Computed values

compound  space group  case  functional  remark  atomic volume [A^3/atom]  measured
ZrSi$_5$C$_6$  R3  -  DFT-PBE  -  11.3  -
Li$_2$NbBiO$_6$  R3  under uniaxial strain of +1% in the [0001] direction  DFT (LDA)  -  11.4  -
CaZn2P2  P-3m1  -1% uniaxial strain along [0001]  PET-MAD-S 1.6+D3(BJ) (machine-learned potential)  -  18.5  unstrained CaZn2P2 (P-3m1): volume = 19.31 Å³/atom (diffraction)
RbLaS2  R-3m  -2% biaxial strain in the (0001) plane  DFT-PBE  -  30.3  unstrained RbLaS2 (R-3m): volume = 30.54 Å³/atom (293 K, diffraction)
Ge2Bi2SeTe4  Cm  +2% biaxial strain in the (001) plane  DFT-PBEsol  -  31.4  -
IrHf$_2$NbO$_8$  Cmm2  under uniaxial strain of +2.4% in the [100] direction  DFT (LDA)  -  11.8  -
TaW$_3$Si$_8$  C2/m  under uniaxial strain of +3% in the [100] direction  DFT-PBE  -  14.2  -
BeHg$_3$O$_4$  I$\bar{4}$2m  -  WC  -  13.9  -
rock-salt PbTe  Fm$\bar{3}$m  at 1 GPa  DFT-PBEsol  -  32.7  PbTe (Fm-3m) at ambient pressure: volume = 29.18 Å³/atom (diffraction)
WSe$_3$  P4/ncc  -  PBE+D3(BJ)  -  27.9  -
PbSr3F8  C2/m  -  PET-MAD-S 1.6 (machine-learned potential)  -  16.5  -
ordered Ga$_{0.75}$Al$_{0.25}$As$_{0.75}$Sb$_{0.25}$  Cm  under uniaxial strain of +0.8% in the [001] direction  GFN1-xTB (tight binding)  -  24.6  -
MnFePtNi  Pmmm  under uniaxial strain of -1.5% in the [100] direction  DFT-PBE  -  13.1  -
B$_5$N$_4$P  R3m  -3% biaxial strain parallel to (0001)  GFN1-xTB (tight binding)  -  6.7  -
Ge$_3$N$_2$  R3m  -  DFT-PBE  -  14.1  -
monoclinic HfO2  P21/c  +1.5% uniaxial strain along [010]  PET-OMAD-S (machine-learned potential)  -  11.3  unstrained HfO2 (P21/c): volume = 11.53 Å³/atom (diffraction)
ordered Ba$_{0.5}$Sr$_{0.5}$TiO$_3$  P4/mmm  -1.2% biaxial strain parallel to (100)  revPBE  -  12.6  -
LiNbO3  P21/c  -  PET-MAD-S 1.6 (machine-learned potential)  -  12.0  LiNbO3 (R3c): volume = 10.62 Å³/atom (diffraction)
ordered In$_{0.5}$Ga$_{0.25}$Al$_{0.25}$Sb  R3m  -  MACE-MPA-0 (machine-learned potential)  -  32.9  -
TiSb  Fm$\bar{3}$m  -  DFT-PBE  -  21.9  TiSb (P63/mmc): volume = 22.91 Å³/atom (diffraction)
K$_2$MgSnF$_6$  C2/m  -  r2SCAN+rVV10  -  15.0  -
tetragonal Pb₂HfNbO₆  P4/mmm  -1.2% biaxial strain in the (110) plane  MACE-MPA-0 (machine-learned potential)  -  14.0  -
LaCo$_2$GeSi  I4mm  -2.25% biaxial strain parallel to (110)  MACE-MPA-0 (machine-learned potential)  -  16.2  -
RuBiFe$_2$O$_6$  R3  -  DFT-PBEsol  doubtful  11.3  -